C4 Nb3 Zr1 (space group No. 166), neutral Zr-on-Nb antisite (site 1 of 2), 32-atom simulation cell, with respect to the elemental phases
functional: DFT-r2SCAN
E_form: -0.68 eV

zinc-blende MgS
functional: DFT-r2SCAN
polycrystalline longitudinal sound velocity: 6.539 km s⁻¹
polycrystalline shear wave velocity: 3.207 km s⁻¹
θD from elastic constants: 378.8 K

Cr1 Si1 (space group No. 129)
functional: DFT-r2SCAN
density of states within about 0.2 eV of the Fermi energy: 0.343 states/eV per atom
mean Fermi speed: 3.529 10⁵ m/s

tetradymite (Bi₂Te₂S) (space group No. 166)
functional: HSEsol+SOC
computed maximum gap around the Fermi energy: 0.247 eV
computed HOMO-LUMO gap: 0.247 eV
lab value: band gap = 0.22 eV (polycrystal, from the Seebeck coefficient against temperature)

Nb2 S8 Sn1 Ti1, isolated sheet
functional: DFT-PBEsol
work function: 5.82 eV

Zr2TiGe2 (space group P4/mbm), neutral Ti vacancy, 30-atom cell
functional: PBEsol+DMFT
maximum long-time d-shell magnetic moment in the paramagnetic phase: 0.422 μB
largest instantaneous d-shell magnetic moment: 1.668 μB

Mg2 P1 Ru2 (space group No. 12)
functional: HSE12s
density of states within about 0.4 eV of the Fermi energy: 0.264 states/eV per atom

Al3 Hf1 Pd4 (space group No. 166), Ta substituting for Hf, 1 in every 4 substituted
functional: DFT-PBEsol
substitution energy: 1.36 eV